With GGA-PBEsol, we obtain for ordered Ge0.2Si0.8C (I-4, #82) an isotropic aggregate VS of 6.840 km/s and an elastic-constant Debye temperature TD of 1020 K.
Calculations on CsBa2PCl2 (P-6m2, #187) with SevenNet-l3i5 (machine-learned potential) yield a min. optical phonon freq. at Γ (imag. as negative) of 28.89 1/cm.
With LDA, we obtain for ReRu (R-3m, #166) a calculated energy band gap of 0.00 eV.
With SevenNet-0 (machine-learned potential), we obtain for zirconium silicate (Cmmm, #65) an atomic volume of 10.5 Å3/atom. In experiments on ZrSiO4 (I41/amd), the volume is 10.88 Å³/atom (diffraction).
With GGA-PBE, we obtain for niobium phosphide (I4_1md, #109) an atomic volume of 16.1 Å3/atom.
With GGA-PBEsol, we obtain for orthorhombic magnesium silicon nitride a static dielectric constant κ of 8.8. Measurements on MgSiN2 (Pna21) find a static permittivity of 9.5 (powder).
With GGA-PBE, we obtain for silica (C2, #5) an E_form of -2.75 eV/atom. When SiO2 (alpha, P3121) is measured, the formation enthalpy is -910.94 kJ/mol (298 K).
Calculations on zinc blende indium nitride (+1% uniaxial strain along [111]) with GGA-PBE yield a lattice parameter along the a axis of 5.048 Å, a mass per unit volume of 6.654 g/cm3, a ⟨dNN⟩ of 2.184 Å, a shortest bond length from In to its first coordination sphere of 2.184 Å, a distance from In to its farthest first-shell neighbor of 2.191 Å and an average transverse strain of -0.234 %. In experiments on unstrained InN (3C, F-43m), a = 4.98 Å (298 K). In experiments on unstrained InN (cubic, F-43m), the density is 6.97 g/cm³ (X-ray).
Calculations on CsLuSn2O6 (I-42m, #121) with HSE06@PBE yield a calculated direct band gap of 2.414 eV.
With GGA-PBEsol, we obtain for In3Ga3NAs5 (Pm, #6) (-1.6% uniaxial strain along [001]) a lattice parameter along the a axis of 7.022 Å, a lattice parameter b of 4.036 Å, a c lattice constant of 9.640 Å, a mass per unit volume of 5.727 g/cm3, a ⟨dNN⟩ of 2.324 Å and a shortest bond length from N to its first coordination sphere of 1.948 Å.
Calculations on Cd5ZnSSe5 (Pm, #6) (+1.2% uniaxial strain along [010]) with Stillinger-Weber (force field) yield an atomic volume of 26.4 Å3/atom.
Calculations on ordered Mo0.5W0.5O3 (P4mm, #99) (+1.5% uniaxial strain along [100]) with HSE06@PBE yield a calculated direct band gap of 1.802 eV.
With GGA-PBEsol, we obtain for ZrSi4C5 (I-4, #82) a B0 of 200 GPa.
Calculations on indium sulfide (R-3m, #166) with LDA yield a min. optical phonon freq. at Γ (imag. as negative) of -84.69 1/cm.
Calculations on MgHfO3 (I4/mcm) with HSE06@PBE yield a calculated energy band gap of 3.62 eV.
With GGA-PBEsol, we obtain for MnFeBr6 (R3, #146) (+3.6% biaxial strain in the (0001) plane) a maximum spin magnetic moment on a single atom of 3.576 Bohr magnetons.
With GGA-PBEsol, we obtain for rutile germanium dioxide (+1.6% biaxial strain in the (001) plane) a calculated energy band gap of 1.84 eV. Experimentally, unstrained GeO2 (rutile, P42/mnm) has a band gap of 4.68 eV (10 K, optical absorption).
Calculations on MgFeSn2H6 (Amm2, #38) with MACE-MPA-0 (machine-learned potential) yield a min. optical phonon freq. at Γ (imag. as negative) of -419.6 1/cm.
With GGA-PBE, we obtain for BST50 (Pm, #6) (+0.8% biaxial strain in the (100) plane) an electron band mass of 0.62 m0.
Calculations on trigonal GST-147 (+3% biaxial strain in the (0001) plane) with LDA yield a calculated energy band gap of 0.00 eV. Experiment gives GeSb4Te7 (amorphous) an optical gap of 0.5 eV (film, optical transmission).
Calculations on h-boron nitride with r2SCAN+rVV10 (remark: doubtful: it includes the strain energy of another functional's geometry) yield an E_form of -1.45 eV/atom. When BN (P63/mmc) is measured, the formation enthalpy is -252.5 kJ/mol (hexagonal, 298 K).
Calculations on NaSb2 (Fd-3m) (on the lattice of NaBi2) with r²SCAN yield a B0 of 22 GPa.
Calculations on B31 nickel monosilicide (at 15 GPa) with GGA-PBEsol yield a lattice parameter along the a axis of 4.982 Å, a lattice parameter b of 3.324 Å, a c lattice constant of 5.311 Å, a mass per unit volume of 6.554 g/cm3, a ⟨dNN⟩ of 2.229 Å and a shortest bond length from Si to its first coordination sphere of 2.229 Å. As measured, NiSi (B31 (MnP type), Pnma) at ambient pressure has a density of 5.86 g/cm³. As measured, NiSi (Pnma) has a = 5.173, b = 3.338, c = 5.605 Å (diffraction, on the paper's own axes).
With HSE, we obtain for a 2D form of zinc telluride a calculated direct band gap of 1.855 eV.
Calculations on B2NP (P3m1, #156) with r²SCAN yield an atomic volume of 8.8 Å3/atom.
Calculations on cubic gallium phosphide (-1.2% biaxial strain in the (001) plane) with RPBE+D3 yield a hole conductivity effective mass (directional harmonic mean) of 0.211 m0, a strain energy of 2.598 meV per atom and a mean biaxial stress (tension positive) of -1.621 GPa. Experimentally, unstrained GaP (F-43m) has a hole mass of 0.6 m_e (single value).
With MACE-MPA-0 (machine-learned potential), we obtain for ordered Al0.6Ga0.4N (R-3m, #166) an atomic volume of 8.9 Å3/atom.
Calculations on In2Al3N2As3 (R3m, #160) (at 2 GPa) with GGA-PBEsol yield an atomic volume of 19.0 Å3/atom.
With GGA-PBE, we obtain for BaZrO2Se (P4/mmm, #123) an E_form of -2.51 eV/atom.
With r²SCAN, we obtain for RuCo4Si10 (C2/m, #12) (+1.5% uniaxial strain along [010]) an atomic volume of 13.0 Å3/atom.
Calculations on W3Ge2Si4 (I4/mmm, #139) (+0.75% biaxial strain in the (001) plane) with GGA-PBEsol yield a lattice parameter along the a axis of 3.263 Å, a c lattice constant of 23.76 Å, a mass per unit volume of 10.62 g/cm3, a ⟨dNN⟩ of 2.604 Å, a shortest bond length from Ge to its first coordination sphere of 2.665 Å and a distance from Ge to its farthest first-shell neighbor of 2.690 Å.
Calculations on a 2D form of HfSSe (-0.8% uniaxial strain along a shortest lattice vector) with HSE yield a calculated direct band gap of 1.358 eV.